We ran DFT-r2SCAN on CsAgTe in P63/mmc and found that its E_form is -0.79 eV per atom.
When orthorhombic Ba2PoO4 in Cmce is calculated with DFT-r2SCAN, the magnetic moment is 0.00 Bohr magnetons per atom.
We ran DFT-PBE on tetragonal YCoIrGa2 in P4/nmm (no spin) and found that its bulk elastic modulus is 126 GPa.
We ran DFT-r2SCAN on Li4ZnBeO4 in C2 and found that its volume per atom is 9.1 A^3/atom.
When monoclinic CdCrSe2 in Cm is calculated with DFT-r2SCAN (remark: the magnetic order is undecided), the magnetic moment is 1.00 Bohr magnetons per atom.
When tetragonal Cs4Pd2Sn9 in I4 is calculated with DFT-PBE, the calculated minimum direct energy gap is 0.78 eV.
When Ni (no spin) is calculated with r²SCAN+rVV10, the E_form is 0.12 eV per atom.
We ran DFT-r2SCAN on orthorhombic TiGaGe in Fdd2 (no spin) and found that its E_form is -0.34 eV per atom.
Experimentally, RbCuCl3 (Pbcn) has a volume of 25.63 Å³/atom (diffraction). We ran DFT-PBE on orthorhombic RbCuCl3 in Pbcn and found that its volume per atom is 28.5 A^3/atom.
We ran DFT-PBE on trigonal Li2NbF6 in P-31m and found that its mass per unit volume is 3.56 g/cm³, its energy relative to the most stable decomposition products is 47 meV/atom and its energy of cohesion is 4.90 eV per atom.
When cubic NpB6 in Pm-3m is calculated with DFT-PBE, the mass per unit volume is 7.35 g/cm³, the energy relative to the most stable decomposition products is 44 meV/atom, the energy of cohesion is 6.39 eV per atom and the electronic density of states at the Fermi level N(E_F) is 0.63 per eV per atom.
When triclinic ordered Na0.5Li0.5AsS2 in P1 is calculated with DFT-HSE06, the calculated E_g is 2.13 eV.
When K2MnS2 in Ibam is calculated with DFT-r2SCAN, the calculated minimum direct energy gap is 2.93 eV.
In experiments on NiO(OH) (β), the density is 4.6 g/cm³. We ran DFT-HSE06 on orthorhombic NiO(OH) in Cmc2_1 and found that its calculated minimum direct energy gap is 2.59 eV and its mass per unit volume is 4.64 g/cm³.
When hexagonal V2Fe5 in P6/mmm is calculated with DFT-r2SCAN, the largest local moment is 2.72 Bohr magnetons, the magnetization is 1.02 T and the spin polarization ratio at the Fermi energy (absolute value) is 42 %.
When Hg3AsO4 in P21/c is calculated with r²SCAN+rVV10, the bulk elastic modulus is 43 GPa.
When trigonal CaVSbO6 in P3 is calculated with DFT-r2SCAN, the bulk elastic modulus is 111 GPa.
We ran DFT-r2SCAN on orthorhombic MnZn in Pmma and found that its magnetic moment is 0.00 Bohr magnetons per atom.
When monoclinic Fr2RbMnO4 in P2_1/m is calculated with r²SCAN+U, the E_form is -1.75 eV per atom.
When C3S2Cl4 in P-1 is calculated with vdW-DF2, the E_form is -0.04 eV per atom.
When tetragonal Rb2KFeF5 in P-42_1m is calculated with r²SCAN+U, the E_form is -2.84 eV per atom.
We ran DFT-r2SCAN on cubic TiFeBe4 in F-43m and found that its E_form is -0.30 eV per atom.
We ran r²SCAN+rVV10 on PtSe in P42/mmc and found that its magnetic moment is 0.00 Bohr magnetons per atom.
When rhombohedral ordered Mg0.25Cd0.75CO3 in R-3 is calculated with DFT-HSE06, the calculated minimum direct energy gap is 5.96 eV.